First-principles data

## Mg<sub>2</sub>VSb<sub>3</sub> (Cmcm)
DFT-PBEsol results
density of states within about 0.4 eV of the Fermi level: 0.598 states/eV per atom

## Mn<sub>3</sub>WO<sub>8</sub> (P2)
DFT-PBEsol results
remark: not the ground state; doubtful: the average over energy may be far from the value at the Fermi level itself, and can even change the other way
density of states within about 0.4 eV of the Fermi level: 0.385 states/eV per atom
spin polarisation near the Fermi level: 30.77 %

## W<sub>5</sub>Ge<sub>3</sub> (I4/mcm), sheared by +3% between the [100] and [001] axes
DFT-PBEsol results
density of states within about 0.4 eV of the Fermi level: 0.615 states/eV per atom
energy relative to the unstrained cell: 3.339 meV/atom
shear stress: 2.383 GPa

## Cu<sub>3</sub>As<sub>2</sub>O<sub>8</sub> (P-1), ε_[100] = -2.25%, uniaxial
DFT-PBEsol results
remark: not the ground state
density of states within about 0.4 eV of the Fermi level: 0.273 states/eV per atom
spin polarisation near the Fermi level: 11.83 %
largest spin moment on one atom: 0.521 μB
energy relative to the unstrained cell: 1.445 meV/atom
uniaxial stress, positive in tension: -1.633 GPa

## Ru<sub>2</sub>TaVO<sub>8</sub> (Imm2)
DFT-r2SCAN results
density of states within about 0.4 eV of the Fermi level: 0.426 states/eV per atom

## TiOsPb (Cmcm), in the unit cell of TiFePb
DFT-PBEsol results
density of states within about 0.4 eV of the Fermi level: 0.613 states/eV per atom

## HfMn<sub>2</sub>AsP (P4/nmm)
DFT-PBEsol results
density of states within about 0.4 eV of the Fermi level: 0.734 states/eV per atom
spin polarisation near the Fermi level: -16.99 %
largest spin moment on one atom: 1.480 μB
energy relative to the P4/mmm order: -8.243 meV/atom

## LuCrB<sub>4</sub> (Cmmm)
vdW-DF-cx results
density of states within about 0.4 eV of the Fermi level: 0.219 states/eV per atom

## Sr<sub>2</sub>Co<sub>2</sub>In (Immm), non-spin-polarized
DFT-PBEsol results
density of states within about 0.4 eV of the Fermi level: 1.234 states/eV per atom
energy relative to the ferromagnetic start: 38.94 meV per Co atom

## Ta<sub>2</sub>WVTe<sub>8</sub> (P3m1), +1.6% (0001) biaxial strain
r2SCAN+rVV10 results
remark: doubtful: the cells may be in different spin or electronic states, so their differences needn't come from the stated change
density of states within about 0.4 eV of the Fermi level: 0.468 states/eV per atom
spin polarisation near the Fermi level: 12.34 %
energy relative to the unstrained cell: 5.680 meV/atom

## BaNi4O7 (P63/m)
vdW-DF results
density of states within about 0.4 eV of the Fermi level: 0.449 states/eV per atom
spin polarisation near the Fermi level: -49.23 %
largest spin moment on one atom: 1.403 μB

## PdGa<sub>5</sub> (I4/mcm)
vdW-DF-cx results
density of states within about 0.4 eV of the Fermi level: 0.263 states/eV per atom

## ZrPdCuIn (F-43m)
DFT-r2SCAN results
density of states within about 0.4 eV of the Fermi level: 0.403 states/eV per atom

## Al<sub>8</sub>SiCN<sub>4</sub>S<sub>2</sub> (Amm2), ε_[100] = -1.5%, uniaxial
DFT-r2SCAN results
density of states within about 0.4 eV of the Fermi level: 0.112 states/eV per atom
energy relative to the unstrained cell: 2.074 meV/atom
uniaxial stress, positive in tension: -3.064 GPa

## AgSn2Sb (R-3m)
DFT-PBEsol results
density of states within about 0.4 eV of the Fermi level: 0.453 states/eV per atom

## V9Nb2 (C2/m), at 12 GPa
DFT (LDA) results
density of states within about 0.4 eV of the Fermi level: 1.520 states/eV per atom

## Sr<sub>2</sub>FeO<sub>3</sub>Cl (P4/nmm), in the unit cell of Ca<sub>2</sub>FeO<sub>3</sub>Cl
rev-vdW-DF2 results
density of states within about 0.4 eV of the Fermi level: 0.410 states/eV per atom
spin polarisation near the Fermi level: -67.52 %
largest spin moment on one atom: 3.325 μB
lab value: Sr2FeO3Cl (P4/nmm): ordered moment = 3.93 μB (for Fe, at 4 K, by neutron diffraction, on a powder)

## PtRuNiSi3 (Pm)
DFT-PBEsol results
density of states within about 0.4 eV of the Fermi level: 0.303 states/eV per atom

## CrAs<sub>2</sub> (Pnnm), up-down-up-down spin configuration
TM results
density of states within about 0.4 eV of the Fermi level: 0.411 states/eV per atom
largest spin moment on one atom: 1.811 μB
energy relative to the parallel start: 67.74 meV per Cr atom

## Hf<sub>4</sub>MoGa (P4/mcc)
HISS+SOC results
density of states within about 0.4 eV of the Fermi level: 0.702 states/eV per atom

## Ti<sub>2</sub>CrIr<sub>2</sub>CuGa<sub>2</sub> (P-4m2), P-4m2 ordered phase, 67% dissimilar pairs
DFT-r2SCAN results
density of states within about 0.4 eV of the Fermi level: 0.433 states/eV per atom
energy relative to the P-4m2 order with 100% unlike pairs: 105.4 meV/atom

## LaNi<sub>2</sub>Ge<sub>2</sub> (I4/mmm)
DFT-HSE06 results
density of states within about 0.4 eV of the Fermi level: 0.534 states/eV per atom

## Hf<sub>2</sub>ZrV<sub>3</sub>N<sub>6</sub> (P-62m)
DFT-r2SCAN results
density of states within about 0.4 eV of the Fermi level: 0.501 states/eV per atom

## La<sub>9</sub>Co<sub>2</sub>NiBi<sub>3</sub> (P-3m1), ε_[1-100] = -2.4%, uniaxial
DFT-PBEsol results
remark: doubtful: the cells may differ in a second way, such as a distortion that only some of them made, so their differences needn't come from the stated change
density of states within about 0.4 eV of the Fermi level: 0.972 states/eV per atom

## triclinic CuWO<sub>4</sub>, at a pressure of 3 GPa
DFT-r2SCAN results
density of states within about 0.4 eV of the Fermi level: 0.394 states/eV per atom

## Pd<sub>2</sub>PSb<sub>2</sub>Cl (P2<sub>1</sub>)
MS2 results
density of states within about 0.4 eV of the Fermi level: 0.297 states/eV per atom

## Mn<sub>7</sub>In<sub>2</sub>O<sub>6</sub> (C2/m)
DFT-PBEsol results
density of states within about 0.4 eV of the Fermi level: 0.522 states/eV per atom
spin polarisation near the Fermi level: -19.63 %
largest spin moment on one atom: 3.394 μB

## m-Nb<sub>12</sub>O<sub>29</sub>, +1.6% (100) biaxial strain
DFT (LDA) results
density of states within about 0.4 eV of the Fermi level: 0.174 states/eV per atom

## MoWPt4Si6 (Pm), -3% biaxial strain in the (001) plane
WC results
density of states within about 0.4 eV of the Fermi level: 0.223 states/eV per atom

## Ga<sub>2</sub>BN<sub>2</sub>Sb (P3m1), in the unit cell of Al<sub>2</sub>BN<sub>2</sub>Sb
r2SCAN+rVV10 results
density of states within about 0.4 eV of the Fermi level: 0.102 states/eV per atom

## Mo<sub>2</sub>RuNiSi<sub>2</sub> (R3m)
DFT-PBEsol results
density of states within about 0.4 eV of the Fermi level: 0.915 states/eV per atom
spin polarisation near the Fermi level: 7.37 %
largest spin moment on one atom: 0.384 μB

## Ni<sub>5</sub>CuIn<sub>9</sub> (P31m)
DFT-HSE06 results
density of states within about 0.4 eV of the Fermi level: 0.233 states/eV per atom